DFT results

With SOGGA11, we obtain for a neutral Ni-on-Co antisite defect (site 1 of 3) in Co5Ni2Ga in No. 38 (32-atom cell, from the pure elements) (remark: doubtful: it includes the strain energy of another functional's geometry) a formation enthalpy of 0.06 eV.

Calculations on the ordered Zr0.5Ti0.5NbN2 (11-20) surface in No. 156 (7.5 Å film) with r2SCAN meta-GGA yield a DOS within ~0.2 eV of E_F of 0.525 states/eV per atom.

Calculations on Co substituting for Ni (site 1 of 5) in MoMnNi14 in P4/mmm (1 in 28) with r2SCAN meta-GGA yield a unit-cell edge length a of 4.986 Å, a c-axis length of 7.072 Å, an avg. dopant–NN distance (12 neighbors) of 2.472 Å and a volume change per atom of 0.075 %.

Calculations on a neutral Zn-site vacancy (site 3 of 3) in Ir6Zn5Ge in No. 65 (36-atom cell) with HSE06 hybrid DFT yield a DOS within ~0.4 eV of E_F of 0.328 states/eV per atom.

Calculations on Fe3Ni5 in No. 65 with PBEsol+DMFT yield a largest local d moment surviving at long times in the paramagnet of 2.405 μB and a largest equal-time local magnetic moment of any d shell of 2.675 μB.

Calculations on W5Ag in No. 65 with SevenNet-l3i5 (machine-learned potential) yield a bulk elastic modulus of 255 GPa.

With HSE06 hybrid DFT, we obtain for a neutral Zr-on-Mg antisite defect in MgZr3Ti2 in No. 123 (24-atom cell) a DOS within ~0.4 eV of E_F of 0.902 states/eV per atom.

Calculations on the NbRhAl2 (110) surface in No. 123 (6.2 Å film) with DFT (PBEsol) yield a computed band gap of 0.00 eV.

With HSEsol, we obtain for the (11-20) surface of Sc4Ru2PdGa in R-3m (11.4 Å film) an electron work function of 3.91 eV.

Calculations on the BaMgS2 (001) surface in No. 62 (6.9 Å film) with HSE06 hybrid DFT yield a computed lowest direct bandgap of 3.346 eV.

Calculations on an Al atom occupying a Ga lattice site (next to 8 Ga, 2 Mg and 2 Zn) in ordered Mg0.5Zn0.5Ga3 in No. 123 (1 in 24) with HISS yield a DOS within ~0.4 eV of E_F of 0.313 states/eV per atom.

Calculations on Cu substituting for Si in TaSi2 in P3212 (1 in 18) with PET-MAD-S 1.6 (machine-learned potential) yield an energy of substitution of 0.90 eV.

Calculations on a Zn atom occupying an Al lattice site (site 1 of 2) in ordered In0.75Al0.25As in No. 6 (1 in 4) with r2SCAN meta-GGA yield a unit-cell edge length a of 8.523 Å, a b of 4.243 Å, a c-axis length of 11.91 Å, an avg. dopant–NN distance (4 neighbors) of 2.488 Å and a volume change per atom of -0.214 %.

With SCAN+rVV10, we obtain for a neutral Ag-on-Mg antisite defect in Mg2Ag5Cu in No. 55 (32-atom cell, from the pure elements) (remark: doubtful: it includes the strain energy of another functional's geometry) a formation enthalpy of 0.62 eV.

Calculations on Mg6CuZn in No. 139 with DFT (PBEsol) yield an elastic constant C33 of 48.55 GPa, an elastic constant C44 of 34.09 GPa, a Poisson's ratio ν_H in the Hill approximation of 0.323, an aggregate compressional wave velocity V_P of 4.896 km/s, an isotropic aggregate V_S of 2.503 km/s and a Debye temperature from elastic constants of 311.3 K.

Calculations on Ag5Cu3 in No. 123 with r2SCAN meta-GGA yield a unit-cell edge length a of 2.870 Å and a c-axis length of 14.68 Å.

Calculations on Sr4Hf4O11 in No. 25 with r2SCAN meta-GGA yield a ρ of 7.522 g/cc, a mean nearest-neighbour (NN) spacing of 2.170 Å, a unit-cell edge length a of 5.799 Å, a b of 8.132 Å, a c-axis length of 5.807 Å and an average bond length from Hf to its 5 closest atoms of 2.074 Å.

With r2SCAN meta-GGA, we obtain for the (10-10) surface of Y3As2Bi in P-3m1 (7.2 Å film) a surface formation energy of 1.61 J m-2.

Calculations on In substituting for Sn in SnSSe in P63mc (1 in 8) with HSE06+D3(BJ) (remark: doubtful: the cells may be in different spin or electronic states, so their differences needn't come from the stated change) yield a computed largest eigenvalue gap in the neighborhood of the Fermi level of 1.245 eV. In experiments on SnSSe (alloy, P-3m1), the band gap is 1.59 eV (nanostructure, diffuse reflectance).

With HSE06 hybrid DFT, we obtain for a neutral Sb-site vacancy (site 2 of 2) in ordered Cs0.5Rb0.5Li2Sb in No. 25 (32-atom cell) a largest local spin magnetic moment μ_spin of 0.033 μB.

Calculations on the In3P2As (100) surface in No. 31 (10.5 Å film) with r2SCAN meta-GGA yield an E_vac − E_CBM of 4.01 eV.

With DFT-LDA, we obtain for a Cd atom occupying an Ag lattice site in Au3Ag2In3 in No. 193 (1 in 8) a DOS within ~0.4 eV of E_F of 0.296 states/eV per atom.

With HISS, we obtain for the AcOH (10-10) surface in No. 166 (6.0 Å film) a computed band gap of 2.77 eV.

With PBEsol+DMFT, we obtain for the Sc2V2O7 (010) surface in No. 12 (4.4 Å film) a largest local d moment surviving at long times in the paramagnet of 0.805 μB, a largest equal-time local magnetic moment of any d shell of 1.605 μB and a quasiparticle mass renormalization of 2.459.

With DFT (PBEsol), we obtain for ordered Mg0.25Zn0.5Cd0.25S0.25Se0.25Te0.5 in No. 1 an E_mix (ref. Zn2Cd2SSeTe2 and Mg2Zn2SSeTe2, both P-4) of -0.621 meV per atom and a m_h* (harmonic average over directions) of 0.299 m_0.

Calculations on MgSc2Au4In in R-3m with AM05 yield a DOS within ~0.2 eV of E_F of 0.477 states/eV per atom.

With PET-OMat-S (machine-learned potential), we obtain for Sr4Ag in No. 43 an enthalpy of formation of -0.09 eV atom⁻¹.

With r2SCAN meta-GGA, we obtain for a neutral Ga-on-P antisite defect (site 2 of 5) in ordered GaP0.625As0.375 in No. 160 (48-atom cell) an average outward displacement of the defect's nearest neighbors of 0.063 Å and a maximum host-atom displacement Δr_max of 0.093 Å.

Calculations on the CoCu2 (11-20) surface in No. 187 (3.7 Å film) with HSEsol (remark: doubtful: it includes the strain energy of another functional's geometry) yield a surface formation energy of 1.84 J m-2.

Calculations on La2Y2PtCu3 in No. 25 with r2SCAN meta-GGA yield a bulk elastic modulus of 67 GPa.

Calculations on MgScNi in P4/mmm with SevenNet-0 (machine-learned potential) (remark: doubtful: it relaxed to a cell whose proportions differ from the given one's by over 8%) yield a bulk elastic modulus of 70 GPa.

With rMS-RPBEl, we obtain for the Zr4RuRh (110) surface in No. 123 (9.3 Å film) an electron work function of 3.70 eV.